How well do first-principles methods describe metastrengite (FePO4·2H2O)?

Density
- calculated, r²SCAN+U: 2.73 g/cm³
- experiment: 2.74 g/cm³ (phosphosiderite)

Volume
- calculated, r²SCAN+U: 9.48 Å³/atom
- experiment: 9.36 Å³/atom (295 K, diffraction)
- experiment: 9.51 Å³/atom (diffraction)